PET-MAD-S 1.6 (machine-learned potential) predicts that Hf$_3$TiVN$_5$ (space group No. 44) (+2% strain applied along the [010] axis) has an energy relative to the unstrained cell of 6.206 meV/atom and a uniaxial stress, positive in tension of 9.163 GPa.
GFN1-xTB (tight binding) gives GeSi$_7$ (space group No. 6) (+1.2% strain applied along the [001] axis) a volume of 22.4 Å³ per atom.
revPBE+D3 gives Cu$_2$InAlO$_4$ (space group No. 149) (remark: doubtful: it includes the strain energy of another functional's geometry) an energy relative to the P-3m1 order of -65.02 meV/atom.
DFT (PBEsol) gives MgZn$_4$O$_5$ (space group No. 160) a bulk modulus of 139 GPa.
GFN1-xTB (tight binding) gives Cu$_7$Ni (space group No. 225) (biaxially strained by -2.4% in the (001) plane) a volume of 13.4 Å³ per atom.
DFT-LDA gives a sheet of WS2 (+2.4% biaxial strain in its plane) an ionization potential of 5.89 eV.
DFT (PBE) predicts that Pr$_2$Cr$_3$Fe$_{12}$Sn$_2$ (space group No. 166) has a volume of 14.9 Å³ per atom.
PET-OMat-S (machine-learned potential) gives Zn3In (space group I4/mmm) a volume of 18.1 Å³ per atom.
LAK gives HfZr$_2$TiO$_8$ (space group No. 21) (+3% biaxial strain in (001), no Poisson relaxation) (remark: doubtful) a hole mass (harmonic mean over directions) of 3.602 m_e.
DFT (PBEsol) gives Sc$_2$Cd$_3$SnO$_8$ (space group No. 8) (+1% strain applied along the [001] axis) a mean electron effective mass of 0.30 electron masses.
r2SCAN meta-GGA predicts that TiSi (space group F-43m) has a calculated smallest direct gap of 0.372 eV.
CHGNet 0.3.0 (machine-learned potential) gives Cd$_3$SeTe$_2$ (space group No. 164) a volume of 27.2 Å³ per atom.
r2SCAN meta-GGA predicts that Ga$_2$LuAlO$_6$ (space group No. 146) (remark: doubtful: it includes the strain energy of another functional's geometry) has a formation energy of -2.74 eV per atom.
r2SCAN meta-GGA gives Cd$_3$Se$_2$Te (space group No. 36) a lowest optical phonon at the zone centre (negative if imaginary) of 31.82 cm⁻¹.
DFT-LDA gives In$_2$AlPSb$_2$ (space group No. 119) a shear modulus (Hill average) of 28.92 GPa, a Young's modulus (Hill average) of 74.10 GPa, an elastic constant C11 of 101.1 GPa, an elastic constant C12 of 25.03 GPa and an elastic constant C13 of 43.09 GPa.
DFT (PBE) predicts that Pb$_2$SnTiO$_6$ (space group No. 160) has a mean electron effective mass of 0.97 electron masses.
revPBE predicts that Co$_2$Ni$_2$PtSi$_3$ (space group No. 6) has a net magnetic moment of 0.16 μB per atom.
r2SCAN meta-GGA gives Na3V3O8 (space group P-3m1) a net magnetic moment of 0.00 μB per atom.
vdW-DF gives CrNbCN (space group No. 160) a largest spin moment on one atom of 2.217 μB.
PBE+D3(BJ) gives CaMgCl4 (space group C2/m) (-1% uniaxial strain along [010]) a lowest optical phonon at the zone centre (negative if imaginary) of 81.03 cm⁻¹.
DFT (PBE) gives lithium orthovanadate (space group No. 31) (under 12 GPa) a calculated band gap of 2.96 eV. Experimentally, Li3VO4 (Pmn21) at ambient pressure has an optical gap of 3.87 eV (single crystal, UV-visible transmission edge).
PET-OMAD-S (machine-learned potential) predicts that Ag6PAs (space group P4/mmm) has a lowest optical phonon at the zone centre (negative if imaginary) of 33.47 cm⁻¹.
r2SCAN meta-GGA predicts that Lu$_2$AgTl (space group No. 225) (under 3 GPa) (remark: doubtful: the pseudopotential, basis or grid may have caused an error) has a lowest optical phonon at the zone centre (negative if imaginary) of 71.73 cm⁻¹.
PET-MAD-S 1.6 (machine-learned potential) predicts that Hf2Sn2SeS7 (space group P1) (+1% biaxial strain in the (001) plane) has an energy relative to the unstrained cell of 1.882 meV/atom and a mean in-plane stress, positive in tension of 1.459 GPa.
DFT (PBE) gives SnGeO$_4$ (space group No. 65) (-0.75% strain applied along the [010] axis) a volume of 11.1 Å³ per atom.
DFT-LDA gives a two-dimensional structure of niobium diselenide (biaxial strain ε$_∥$ = -0.75%) a work function of 5.74 eV.
DFT (PBE) predicts that AlBN$_2$ (space group No. 115) (biaxially strained by -2% in the (100) plane) has a mean electron effective mass of 0.43 electron masses.
PET-OMat-S (machine-learned potential) gives Pd4AuCuSn2 (space group Amm2) a volume of 16.6 Å³ per atom.
DFT (PBEsol) gives Ru$_2$IrAg (space group No. 25) (biaxially strained by -0.5% in the (001) plane) a density of states within about 0.4 eV of the Fermi level of 1.127 states/eV per atom, an energy relative to the unstrained cell of 0.994 meV/atom and a mean in-plane stress, positive in tension of -2.276 GPa.
PET-OMat-S (machine-learned potential) gives ZrTi$_2$CrC$_4$ (space group No. 12) a volume of 10.5 Å³ per atom.
r2SCAN meta-GGA predicts that Na$_3$LiCl$_4$ (space group No. 215) has a formation energy of -2.00 eV per atom.
DFT (PBE) predicts that C15 TaCo$_2$ (space group No. 227) (+1.2% strain applied along the [001] axis) has a net magnetic moment of 0.23 μB per atom.